DFT results

Within DFT (PBE), lithium europium copper germanide (Li2EuCu2Ge2) [R-3m, no. 166] is found to have an atomic volume of 17.7 Å³ per atom.

lithium bismuth iron oxide (Li2BiFe3O8) [P4_332, no. 212] was studied in r²SCAN+U, where its maximum local magnetic moment equals 3.96 μ_B, its magnetic polarization J equals 0.00 T and its FM stabilisation energy against the most favourable competing order equals -9 meV per magnetic atom.

Within r²SCAN+rVV10, rubidium zirconium tin sulfide (Rb2ZrSnS4) [C2/c, no. 15] is found to have an atomic volume of 26.3 Å³ per atom.

francium cesium bromide (Fr2CsBr5) [C2/m, no. 12] was studied in r²SCAN+rVV10, where its D_calc equals 5.20 g/cm3 and its signed distance to the hull of all other phases (positive above) equals 37 meV/atom.

Within r2SCAN meta-GGA, KCuAu3Zn intermetallic [P-6m2, no. 187] is found to have a total magnetic moment per atom of 0.00 μB per atom.

Within r2SCAN meta-GGA, cesium aluminum vanadium fluoride (Cs2AlVF6) [I4/mmm, no. 139] is found to have a total magnetic moment per atom of 0.40 μB per atom.

TlFeS2 [Ima2] (transition: Néel) was studied in r²SCAN linear response, Monte Carlo, where its AFM transition temperature T_N from linear-response Jij equals 1062 K. In the lab, TlFeS2 (C2/m) shows a Néel temperature of 196 K (by magnetic susceptibility, on a single crystal).

Cs2AgAuCl6 [C2/c] was studied in r²SCAN+rVV10, where its total magnetic moment per atom equals 0.00 μB per atom.